Compound & Space group & Case & lab value & Method & Result \\
\hline
cubic K2SiF6 & - & - & volume 14.99 Å³/atom (diffraction) & PET-MAD-S 1.6 (machine-learned potential) & volume 14.5 Å³/atom \\
zirconium aluminum germanide Zr5Al2Ge3 & R-3m & - & - & PET-OMat-S (machine-learned potential) & elastic constant C44 68.32 GPa; Poisson's ratio (Hill average) 0.355; longitudinal speed of sound in a polycrystal 4.792 km/s; transverse speed of sound in a polycrystal 2.270 km/s; elastic Debye temperature 273.7 K \\
titanium zinc carbide Ti6Zn2C & Fm-3m & - & - & MACE-MPA-0 (machine-learned potential) & bulk modulus 115 GPa \\
SnZn2GeN4 & Pmn21 & - & - & PET-MAD-S 1.6 (machine-learned potential) & volume 12.3 Å³/atom \\
lithium beryllium tin selenide Li2BeSnSe4 & I-4 & at 0.5 GPa & - & HSE06 hybrid DFT & calculated smallest direct gap 2.912 eV; hole mass (harmonic mean over directions) 0.534 m_e \\
SnMg2SiN4 & I-42m & - & - & HSE06 hybrid DFT & lattice constant a 4.498 Å; lattice constant c 9.480 Å; density 4.353 g/cm³; mean distance to the nearest neighbour 1.877 Å; shortest distance from N to its first shell of neighbours 1.763 Å; longest distance from N to its first shell of neighbours 1.763 Å \\
CdGdAsO & P4/nmm & -2.4% biaxial strain in the (001) plane, other dimensions held & - & r²SCANh & largest spin moment on one atom 6.781 μB \\
C14H16N2S6 & P-1 & at 4 GPa & - & MVS & calculated band gap 1.16 eV \\